Calculated properties

compound	space group	method	result	measured
Zr₂O₄(CO₂)	P1̄	r²SCAN+rVV10	formation enthalpy -3.0 eV per atom	-
Ba2Ge	P4/nmm	r2SCAN	cell volume per atom 40 A^3/atom	Ba2Ge (Pnma): volume = 38.42 Å³/atom (diffraction)